* orthorhombic Y2ZnSb (space group #38): r²SCAN-L volume 25.3 Å³ per atom
* tetragonal Mg4PtCu (space group #97): PET-MAD-S 1.6 (machine-learned potential) bulk modulus 64 GPa
* tetragonal FeRh2In (space group #123), uniaxially strained by -4.5% along [100], zero transverse strain: AM05 net magnetic moment 1.07 μB per atom
* pyrite-type GeN2, (001)-plane biaxial strain: +0.5%: r²SCAN density 6.479 g/cm³, mean distance to the nearest neighbour 1.638 Å, shortest distance from Ge to its first shell of neighbours 2.005 Å, longest distance from Ge to its first shell of neighbours 2.019 Å, strain normal to the (001) plane -0.236 %
* tetragonal CuTlSe2 (space group #115): HSE06 calculated band gap 0.00 eV
* cubic chromium diselenide (space group #205), in the CrS2 lattice: r²SCAN+rVV10 calculated band gap 0.00 eV [experiment: CrSe2 (1H (trigonal prismatic) monolayer, P63/mmc): band gap 0.75 eV (monolayer, film, nanostructure, scanning tunneling spectroscopy)]
* hexagonal Ti4PN2S (space group #187): MACE-MPA-0 (machine-learned potential) (remark: without LO-TO splitting) highest zone-center phonon frequency 431 cm⁻¹
* trigonal InAl2As2P (space group #156): r²SCAN calculated smallest direct gap 1.535 eV
* B2 TiRu (space group #221), +6.75% shear deformation between [001] and [110]: LDA (remark: without LO-TO splitting) highest zone-center phonon frequency 258 cm⁻¹
* Sn3GeS2Se6 (space group P3m1), -2.4% uniaxial strain along [1-100]: rVV10 volume 25.2 Å³ per atom
* trigonal EuLaPd2Sb2 (space group #164): HISS density of states within about 0.2 eV of the Fermi level 0.242 states/eV per atom, spin polarisation near the Fermi level 3.35 %, largest spin moment on one atom 7.000 μB
* GeS (space group Cmcm): mBEEF calculated smallest direct gap 0.487 eV [experiment: GeS (Pnma): smallest direct gap 1.6 eV (single crystal, room-temperature absorption)]
* tetragonal SrHgIn2Ge (space group #107): rev-vdW-DF2 formation energy -0.31 eV per atom
* Cu2CdSnS2Se2 (space group C2): PBEsol (remark: without LO-TO splitting) highest zone-center phonon frequency 319 cm⁻¹
* monoclinic Cd6SeS3Te2 (space group #5): SevenNet-l3i5+D3(BJ) (machine-learned potential) shear modulus (Hill average) 12.27 GPa, Young's modulus (Hill average) 34.08 GPa, highest zone-centre vibration of the computed cell 265.7 cm⁻¹, energy of mixing from Cd3Se2Te and Cd3S2Te in the I-4m2 structure 0.308 meV/atom, Poisson's ratio (Hill average) 0.389, longitudinal speed of sound in a polycrystal 3.556 km/s
* orthorhombic Zr2CoIr3In2 (space group #21), (010)-plane biaxial strain: +3%: r²SCAN density of states within about 0.2 eV of the Fermi level 0.269 states/eV per atom, spin polarisation near the Fermi level 51.94 %, largest spin moment on one atom 1.583 μB, energy relative to the unstrained cell -37.75 meV/atom, mean in-plane stress, positive in tension 0.274 GPa
* monoclinic HfMnAu4 (space group #12), +4.5% shear deformation between [010] and [100]: HSE06 density of states within about 0.2 eV of the Fermi level 0.276 states/eV per atom, spin polarisation near the Fermi level 12.84 %, largest spin moment on one atom 4.532 μB, energy relative to the unstrained cell 8.506 meV/atom, shear stress 3.317 GPa
* Sc3Te2Se (space group P-3m1): vdW-DF3-opt2 lowest optical phonon at the zone centre (negative if imaginary) 97.63 cm⁻¹
* orthorhombic KRbNa2Cd2Te4 (space group #21): r²SCAN static dielectric constant 14.5
* tetragonal Ag2HgGeTe4 (space group #82), (001)-plane biaxial strain: +1.5%: PBEsol volume 31.5 Å³ per atom
* rhombohedral ordered In0.6Al0.4As (space group #160), external pressure of 2 GPa: HSE06 change in volume -2.881 %
* FrKF2 (space group R-3m), -3.6% biaxial strain in the (0001) plane: HSE06 calculated band gap 7.03 eV
* orthorhombic Cu2CdSnS2Te2 (space group #42), external pressure of 2 GPa: HSE12s calculated smallest direct gap 0.689 eV
* BI3 (space group P63/m), at 6 GPa: r²SCAN+D4 volume 28.8 Å³ per atom [experiment: BI3 (P63/m) at ambient pressure: volume 38.96 Å³/atom (diffraction)]
* orthorhombic CdBe4S2Se3 (space group #44): PBEsol (remark: without LO-TO splitting) highest zone-center phonon frequency 597 cm⁻¹
* SnPbGe10 (space group Cm): HSE06 volume 25.3 Å³ per atom
* NaCl-type magnesium selenide: HSE06 highest zone-centre vibration of the computed cell 328.1 cm⁻¹
* rhombohedral ordered Hg0.2Zn0.8Te (space group #160), external pressure of 0.5 GPa: r²SCAN (remark: without LO-TO splitting) highest zone-center phonon frequency 197 cm⁻¹
* monoclinic lead dioxide (space group #12): r²SCAN mean distance from Pb to its 6 nearest neighbours 2.185 Å
* AgAlO2 (space group Pna21), -3.6% biaxial strain in the (001) plane: r²SCAN lattice constant a 5.199 Å, lattice constant b 6.719 Å, lattice constant c 5.602 Å, density 5.663 g/cm³, mean distance to the nearest neighbour 1.891 Å, shortest distance from O to its first shell of neighbours 1.748 Å [experiment: AgAlO2 (Pna21): a = 5.431, b = 6.98, c = 5.375 Å (diffraction, on the paper's own axes)]
* cubic ordered NaBr0.75I0.25 (space group #221): LDA calculated band gap 3.89 eV
* triclinic TiAgF6 (space group #2), (001)-plane biaxial strain: +0.5%: PBEsol lowest optical phonon at the zone centre (negative if imaginary) 69.63 cm⁻¹